First-principles data

With HSEsol, we obtain for Mo2S3Se in P3m1 a calculated band gap of 1.20 eV. Experiment gives Mo2S3Se (alloy, P63/mmc) an optical gap of 1.79 eV (1 layer, photoluminescence).

Calculations on NiZnInBi in P3m1 (+0.5% biaxial strain parallel to (0001)) with DFT-PBEsol yield a strain normal to the (0001) plane of -0.345 %.